Formula & Space group & Case & Method & Calculated energy gap [eV] & lab value \\
\hline
ordered In0.75Ga0.25As & R3m & - & HSE06 & 0.34 & In0.75Ga0.25As (alloy, F-43m): band gap = 0.57 eV (12 K, band-to-band photoluminescence peak) \\
ordered Ga0.5Al0.5N & R3m & +3% (0001) biaxial strain, out-of-plane dimension fixed & HSE06@PBE & 3.32 & - \\